Computed values

Q: What does HSE06 give for LaMn₂SbAs (Cmcm) (remark: doubtful)?
A: The mean atomic volume is 23 Å3/atom.

Task: estimate the r²SCAN result for ScTa₂Ga₄ (I4/mmm).
Answer: density of electronic states g(E) within roughly 0.2 eV on either side of the Fermi level 0.352 states/eV per atom

Q: What does HSE06+BSE give for MgAl₂O₄ spinel?
A: The 589 nm refractive index with excitonic contributions included is 1.758.
As measured, it has a refractive index of 1.718 (powder, at 589 nm, grain immersion).

Q: What does evGW0@r2SCAN give for ordered Cd₀.₅Mg₀.₅S₀.₅Se₀.₅ (P4̄m2)?
A: The computed bandgap is 3.3 eV.